DFT results

## Al2CoNi (P4/mmm)
DFT-PBEsol results
theoretical band gap: 0.00 eV

## hawleyite (CdS)
PBEsol0 results
theoretical band gap: 2.68 eV
measured: band gap 2.42 eV (sphalerite, 298 K)

## HfZrGe2O8 (Pmm2), in the unit cell of HfZrTi2O8
DFT-PBEsol results
theoretical band gap: 0.98 eV

## MgZn3O4 (I-42m), (001)-plane biaxial strain: +3%
DFT-PBEsol results
theoretical band gap: 1.16 eV
measured: Mg0.25Zn0.75O (alloy, wurtzite, P63mc): band gap 3.8 eV (film, 300 K, optical absorption)

## lonsdaleite (C) (P63/mmc)
GW (G0W0 from PBE) results
theoretical band gap: 4.70 eV
measured: C (phase not stated): band gap 5.48 eV (extrapolated to 0 K)

## Sn2HfTiO6 (I4mm)
HSEsol results
theoretical band gap: 2.28 eV

## CdHgSSe (R3m), at p = 4 GPa
PBE+D3 results
theoretical band gap: 0.00 eV

## Nb2SiC (P4/mmm), (001)-plane biaxial strain: +1%
DFT-PBE results
theoretical band gap: 0.00 eV

## Cu6AlGe (Pmm2), (100)-plane biaxial strain: -2%
DFT-r2SCAN results
theoretical band gap: 0.00 eV

## ScNi6C2Te2 (Pm), -1.2% biaxial strain in the (100) plane
DFT-PBE results
theoretical band gap: 0.00 eV

## PbZnS2 (R-3m)
DFT-PBEsol results
theoretical band gap: 0.00 eV

## alpha-BiFeO3, (0001) in-plane biaxial strain of +2.25%, no out-of-plane cell relaxation
DFT-HSE06 results
theoretical band gap: 3.29 eV

## Hg6PAs3 (R-3m)
DFT-PBEsol results
theoretical band gap: 0.00 eV

## Sb2Se3 (C2/m), at p = 2 GPa
PBE+D3(BJ) results
theoretical band gap: 0.00 eV
measured: Sb2Se3 (phase not stated) at ambient pressure: band gap 1.2 eV (direct, approximate value)

## Sc2Sb2SeS2Te3, sheet
HSEsol results
theoretical band gap: 1.19 eV

## GaAl2N3 (C222), at p = 7.5 GPa
HSE06@PBE results
theoretical band gap: 4.65 eV
measured: GaAl2N3 (alloy, P63mc): band gap 4.87 eV (film, optical transmittance and reflectance)